Calculated properties

TbCo9Si4 (I4/mcm) by GGA-PBE => lattice constant a 7.697 Å, lattice constant c 11.43 Å [measured: a = 7.75, c = 11.479 Å (polycrystal, 295 K, powder X-ray diffraction)]
TiTaAl4 (Amm2), -3% uniaxial strain along [010] by GGA-PBEsol => lattice constant a 4.013 Å, lattice constant b 3.781 Å, lattice constant c 12.23 Å, density 6.028 g/cm³, mean distance to the nearest neighbour 2.693 Å, shortest distance from Ta to its first shell of neighbours 2.701 Å
germanium-III by GGA-PBE => lattice constant a 6.013 Å, lattice constant c 7.153 Å, density 5.596 g/cm³, mean distance to the nearest neighbour 2.518 Å [measured: a = 5.93, c = 6.98 Å (γ-Ge, tetragonal, decompressed from β-Ge), density 5880 kg/m³ (γ, tP12, metastable, decompressed from high pressure)]
Nb3V3S8 (#6), ε_biax = +1.2% in the (100) plane by GGA-PBEsol => lattice constant a 9.218 Å, lattice constant b 3.314 Å, lattice constant c 9.390 Å, density 4.617 g/cm³, mean distance to the nearest neighbour 2.385 Å, shortest distance from S to its first shell of neighbours 2.348 Å
Fe4Co3 (#146) by GGA-PBE => lattice constant a 6.705 Å, lattice constant c 6.172 Å, density 8.295 g/cm³, mean distance to the nearest neighbour 2.489 Å, shortest distance from Fe to its first shell of neighbours 2.489 Å, longest distance from Fe to its first shell of neighbours 2.573 Å
Sr2HfTiO6 (Pmm2) by r²SCAN => lattice constant a 4.026 Å, lattice constant b 7.971 Å, lattice constant c 4.058 Å, density 6.345 g/cm³, mean distance to the nearest neighbour 2.103 Å
VCr4SiC (#36) by GGA-PBE => lattice constant a 10.28 Å, lattice constant b 7.927 Å, lattice constant c 7.544 Å
HfZrTi2N4 (#65), ε_biax = +3% in the (001) plane by r²SCAN => lattice constant a 6.447 Å, lattice constant b 9.093 Å, lattice constant c 3.071 Å, density 7.775 g/cm³, mean distance to the nearest neighbour 2.219 Å, shortest distance from Zr to its first shell of neighbours 2.257 Å
CuCrHfSe4 (#10), under uniaxial strain of +2% in the [001] direction by GGA-PBEsol => lattice constant a 6.183 Å, lattice constant b 3.661 Å, lattice constant c 12.15 Å, density 7.364 g/cm³, mean distance to the nearest neighbour 2.537 Å, shortest distance from Cu to its first shell of neighbours 2.481 Å
RuNiGe2 (P21), +1.5% biaxial strain in the (010) plane by GGA-PBE => lattice constant a 4.826 Å, lattice constant b 4.757 Å, lattice constant c 4.883 Å, density 9.037 g/cm³, mean distance to the nearest neighbour 2.455 Å, shortest distance from Ru to its first shell of neighbours 2.475 Å
HfZr2TiO8 (#38), at a pressure of 8 GPa by GGA-PBE => lattice constant a 3.528 Å, lattice constant b 7.043 Å, lattice constant c 10.30 Å, density 6.967 g/cm³, mean distance to the nearest neighbour 2.008 Å, shortest distance from Zr to its first shell of neighbours 2.018 Å
PbSnSeTe (#123), ε_biax = +3.6% in the (001) plane by GGA-PBE => lattice constant a 4.643 Å, lattice constant c 6.268 Å, density 6.543 g/cm³, mean distance to the nearest neighbour 3.134 Å, shortest distance from Sn to its first shell of neighbours 3.134 Å, longest distance from Sn to its first shell of neighbours 3.283 Å
W3MoSSe7 (#156) by PBE+D3(BJ) => lattice constant a 3.261 Å, lattice constant c 25.38 Å, density 8.756 g/cm³, mean distance to the nearest neighbour 2.511 Å
Li4CaB2O6 (Pnnm), -1.5% biaxial strain in the (100) plane by GGA-PBE => lattice constant a 8.258 Å, lattice constant b 9.179 Å, lattice constant c 3.453 Å, density 2.353 g/cm³, mean distance to the nearest neighbour 1.633 Å, shortest distance from Ca to its first shell of neighbours 2.328 Å [measured: Li4CaB2O6 (Pnnm): a = 8.095 Å (powder, diffraction, on the paper's own axes)]
LiLaVAs2 (#47), ε_biax = +3.6% in the (100) plane by GGA-PBEsol => lattice constant a 3.953 Å, lattice constant b 4.274 Å, lattice constant c 5.937 Å, density 5.738 g/cm³, mean distance to the nearest neighbour 2.691 Å, shortest distance from As to its first shell of neighbours 2.525 Å
CdHgZnS3 (#156) by GGA-PBEsol => lattice constant a 4.016 Å, lattice constant c 9.925 Å, density 5.686 g/cm³, mean distance to the nearest neighbour 2.425 Å, shortest distance from Cd to its first shell of neighbours 2.502 Å, longest distance from Cd to its first shell of neighbours 2.522 Å
CdZn3S4 (#156) by GGA-PBEsol => lattice constant a 3.855 Å, lattice constant c 12.77 Å, density 4.413 g/cm³, mean distance to the nearest neighbour 2.342 Å
monoclinic ZrO2 (P21/c), +3% biaxial strain in the (001) plane by GGA-PBE => lattice constant a 5.348 Å, lattice constant b 5.402 Å, lattice constant c 5.272 Å, density 5.476 g/cm³, mean distance to the nearest neighbour 2.141 Å, shortest distance from Zr to its first shell of neighbours 2.112 Å [measured: ZrO2 (P21/c): a = 5.147, b = 5.204, c = 5.313 Å (X-ray powder diffraction, on the paper's own axes); unstrained ZrO2 (baddeleyite, P21/c): density 5.89 g/cm³]
stannite Cu2ZnGeSe4 (I-42m) by GGA-PBEsol => lattice constant a 5.562 Å, lattice constant c 11.10 Å, density 5.620 g/cm³, mean distance to the nearest neighbour 2.389 Å, shortest distance from Ge to its first shell of neighbours 2.422 Å, longest distance from Ge to its first shell of neighbours 2.422 Å [measured: a = 5.61, c = 11.047 Å (stannite, 300 K), density 5.52 g/cm³ (stannite, X-ray)]
monoclinic copper(II) fluoride, under uniaxial strain of -4.5% in the [001] direction by GGA-PBE (remark: not the ground state) => lattice constant a 3.377 Å, lattice constant b 4.712 Å, lattice constant c 5.166 Å, density 4.712 g/cm³, mean distance to the nearest neighbour 1.937 Å, shortest distance from F to its first shell of neighbours 1.937 Å [measured: CuF2 (P21/c): a = 3.302, b = 4.56, c = 5.352 Å (295 K, powder X-ray diffraction, on the paper's own axes); unstrained CuF2 (P21/c): density 4.85 g/cm³]
Mo2S3Se (#8) by PBE+D3(BJ) => lattice constant a 12.30 Å, lattice constant b 3.184 Å, lattice constant c 5.510 Å, density 5.713 g/cm³, mean distance to the nearest neighbour 2.418 Å, β of the conventional cell 98.45 °
NbSSe (R3m), +0.8% biaxial strain in the (0001) plane by PBE+D3(BJ) => lattice constant a 3.386 Å, lattice constant c 18.08 Å, density 5.659 g/cm³, mean distance to the nearest neighbour 2.512 Å, shortest distance from S to its first shell of neighbours 2.462 Å, longest distance from S to its first shell of neighbours 2.462 Å
CdI2-type nickel dioxide, ε_biax = -1.5% in the (0001) plane by PBE+D3(BJ) => lattice constant a 2.776 Å, density 5.070 g/cm³, mean distance to the nearest neighbour 1.869 Å, shortest distance from O to its first shell of neighbours 1.869 Å, longest distance from O to its first shell of neighbours 1.869 Å, strain normal to the (0001) plane 1.296 %
Zn2SSe (P3m1) by GGA-PBE => lattice constant a 3.948 Å, lattice constant c 6.484 Å, density 4.587 g/cm³, mean distance to the nearest neighbour 2.392 Å, shortest distance from S to its first shell of neighbours 2.360 Å, longest distance from S to its first shell of neighbours 2.395 Å
double perovskite Cs2InSbBr6, ε_biax = -3% in the (111) plane by GGA-PBEsol => lattice constant a 11.48 Å, density 4.327 g/cm³, mean distance to the nearest neighbour 3.029 Å, shortest distance from In to its first shell of neighbours 2.953 Å, longest distance from In to its first shell of neighbours 2.953 Å, strain normal to the (111) plane 5.201 %
Mn2CrO4 (#9) by PBE+U => lattice constant a 8.374 Å, lattice constant b 8.559 Å, lattice constant c 6.086 Å, β of the conventional cell 132.5 °
Y3FeIr5 (#148) by GGA-PBE => lattice constant a 7.776 Å, lattice constant c 18.86 Å
Sn8S2Se3Te3 (#25), ε_biax = -2% in the (010) plane by GGA-PBE => lattice constant a 4.260 Å, lattice constant b 8.803 Å, lattice constant c 12.32 Å, density 5.870 g/cm³, mean distance to the nearest neighbour 2.887 Å, shortest distance from Te to its first shell of neighbours 3.007 Å
CsW2N6 (#227), at a pressure of 7.5 GPa by GGA-PBE => lattice constant a 10.47 Å, density 6.774 g/cm³, mean distance to the nearest neighbour 2.106 Å, shortest distance from W to its first shell of neighbours 1.958 Å, longest distance from W to its first shell of neighbours 1.958 Å, change in volume -7.620 %
LaRu3Si2 (P6/mmm) by GGA-PBEsol => lattice constant a 5.622 Å, lattice constant c 3.579 Å, density 8.446 g/cm³, mean distance to the nearest neighbour 2.554 Å [measured: a = 5.676, c = 3.558 Å (powder XRD at room temperature)]
In2GaAlS6 (#187) by GGA-PBEsol => lattice constant a 3.947 Å, lattice constant c 15.30 Å, density 4.171 g/cm³, mean distance to the nearest neighbour 2.429 Å, shortest distance from Ga to its first shell of neighbours 2.279 Å, longest distance from Ga to its first shell of neighbours 2.500 Å
wurtzite indium arsenide (#186), ε_biax = -1.5% in the (0001) plane by GGA-PBE => lattice constant a 4.303 Å, lattice constant c 7.232 Å, density 5.433 g/cm³, mean distance to the nearest neighbour 2.655 Å, shortest distance from In to its first shell of neighbours 2.655 Å, longest distance from In to its first shell of neighbours 2.681 Å [measured: unstrained InAs (wurtzite, P63mc): a = 4.274 Å; unstrained InAs (zincblende, F-43m): density 5.69 g/cm³ (300 K)]